DFT results

| formula | symmetry | theory | result | expt. |
|---|---|---|---|---|
| SnO | Pbcm | r2SCAN+rVV10 | calculated least direct gap 2.01 eV; calculated band gap with spin-orbit coupling 1.87 eV | SnO (P4/nmm): smallest direct gap 2.27 eV, band gap 0.7 eV |
| In2CrPuO8 | Cmmm | hybrid DFT (HSE06) | calculated least direct gap 1.99 eV | - |
| Na2UPuS4 | P2/m | hybrid DFT (HSE06) | calculated least direct gap 0.53 eV | - |
| tetragonal cuprous iodide | - | hybrid DFT (HSE06) | calculated least direct gap 2.91 eV; calculated band gap with spin-orbit coupling 2.63 eV; calculated least direct gap with spin-orbit coupling 2.63 eV | CuI (F-43m): band gap 2.95 eV |
| C9H14N4O | P-1 | r2SCAN+rVV10 | calculated least direct gap 3.97 eV | - |
| EuV2O6(IO3) | Pbcm | hybrid DFT (HSE06) | calculated least direct gap 2.71 eV | - |
| C8H6Br4 | P21/c | hybrid DFT (HSE06) | calculated least direct gap 4.16 eV; calculated band gap with spin-orbit coupling 4.10 eV | - |
| Al(NH3)3Cl3 | P-1 | hybrid DFT (HSE06) | calculated least direct gap 6.55 eV; calculated band gap with spin-orbit coupling 6.45 eV | - |
| Cu2SnV3(PO4)6 | P1 | hybrid DFT (HSE06) | calculated least direct gap 0.36 eV; calculated band gap with spin-orbit coupling 0.36 eV | - |
| Rb6U2Mo4O21 | P-1 | hybrid DFT (HSE06) | calculated least direct gap 4.16 eV; calculated band gap with spin-orbit coupling 3.78 eV; calculated least direct gap with spin-orbit coupling 3.78 eV | - |
| NaBaZr2F11 | I41/a | hybrid DFT (HSE06) | calculated least direct gap 8.25 eV; calculated band gap with spin-orbit coupling 8.25 eV | - |
| FrAgGeO3 | C2/m | hybrid DFT (HSE06) | calculated least direct gap 3.17 eV; calculated band gap with spin-orbit coupling 3.08 eV; calculated least direct gap with spin-orbit coupling 3.14 eV | - |
| Cu2NiBS4 | I-4 | hybrid DFT (HSE06) | calculated least direct gap 0.50 eV | - |
| Cs2Ag2UTe4 | C2/m | hybrid DFT (HSE06) | calculated least direct gap 1.59 eV | - |
| Cs2BaI4 | C2/m | hybrid DFT (HSE06) | calculated least direct gap 4.56 eV; calculated band gap with spin-orbit coupling 4.02 eV; calculated least direct gap with spin-orbit coupling 4.35 eV | - |
| BaMg5Bi4 | P-3m1 | r2SCAN+rVV10 | calculated least direct gap 0.68 eV; calculated band gap with spin-orbit coupling 0.00 eV | - |
| Ca2VO4 | P21/c | hybrid DFT (HSE06) | calculated least direct gap 2.87 eV | - |
| K2Ca2Ge2O7 | P-31m | hybrid DFT (HSE06) | calculated least direct gap 5.69 eV; calculated band gap with spin-orbit coupling 5.62 eV | - |
| Fr2LuInI6 | Fm-3m | hybrid DFT (HSE06) | calculated least direct gap 3.02 eV; calculated band gap with spin-orbit coupling 2.93 eV; calculated least direct gap with spin-orbit coupling 2.93 eV | - |
| Rb2LiAg3F12 | R-3 | hybrid DFT (HSE06) | calculated least direct gap 3.71 eV; calculated band gap with spin-orbit coupling 3.65 eV | - |
| K7SrBi2B15O30 | R32 | hybrid DFT (HSE06) | calculated least direct gap 5.28 eV; calculated band gap with spin-orbit coupling 4.47 eV; calculated least direct gap with spin-orbit coupling 4.47 eV | - |
| RbScCr2O8 | Pnma | hybrid DFT (HSE06) | calculated least direct gap 4.06 eV; calculated band gap with spin-orbit coupling 4.00 eV | - |
| Cu2HgS | I-42d | hybrid DFT (HSE06) | calculated least direct gap 1.39 eV; calculated band gap with spin-orbit coupling 1.29 eV; calculated least direct gap with spin-orbit coupling 1.29 eV | - |
| FrZnF4 | I4/mcm | hybrid DFT (HSE06) | calculated least direct gap 1.88 eV; calculated band gap with spin-orbit coupling 1.83 eV | - |